Simulation summary

BaSrZrTiO6 in F-43m by PBE+U (remark: doubtful: the cell and its end members may not have kept one structure) => energy of mixing ΔE_mix (reference states: Ba2ZrTiO6 and Sr2ZrTiO6, both in space group Fm-3m) 4.154 meV atom⁻¹
zinc-blende GaP in F-43m, (110) surface, 11.6 Å film by GGA-PBE (remark: doubtful: it includes the strain energy of another functional's geometry) => γ_surf 0.75 J m⁻² [experimental value: surface energy 1.9 J/m² (zinc-blende, (110) face)]
VWN2 in Imm2, (100) surface, 8.4 Å film by r²SCAN => γ_surf 2.77 J m⁻²
rhombohedral CaF6Pd in No. 148 by GGA-PBEsol (remark: doubtful) => unit-cell parameter a 5.223 Å [experimental value: a = 5.19 Å (powder)]
monoclinic CSi6Sn in No. 6 by RPBE (remark: doubtful: it includes the strain energy of another functional's geometry) => energy of mixing ΔE_mix (reference states: SnSi3 and CSi3, both in space group P21/m) -238.2 meV atom⁻¹
trigonal ordered Ga0.5Al0.5As(11-20) slab in No. 156, 4.0 Å thick by HSE06@PBE => calculated Eg^dir 2.696 eV
cubic Cr3Si in No. 223, Al incorporated on the Si sublattice (Al_Si), 1 in every 8 substituted by TPSS (remark: doubtful: it includes the strain energy of another functional's geometry) => substitution energy E_sub 1.27 eV
monoclinic ordered GeS0.25Te0.75 in No. 6, neutral Te-on-Ge antisite defect (Te_Ge) (site 4 of 4), 32 atoms per supercell by LDA => calculated highest occupied to lowest unoccupied eigenvalue gap 0.000 eV